Calculated properties

Compound & Symmetry & Case & measured & Functional & Remark & Average volume per atom [Å³/atom] \\
\hline
HfZrTi2S4Se4 & C2/m & at 3 GPa & - & PET-MAD-S 1.6+D3(BJ) (machine-learned potential) & - & 20.6 \\
Pt2Al & Pnma & biaxial ε_∥ = +1%, (100) plane & - & r2SCAN & - & 14.8 \\
MnS & P63/mmc & - & MnS (F-43m): volume = 21.95 Å³/atom (diffraction) & PBEsol & not the ground state & 12.4 \\
D022 VAl3 & I4/mmm & -1% biaxial strain in the (110) plane & - & HSE06 & - & 14.1 \\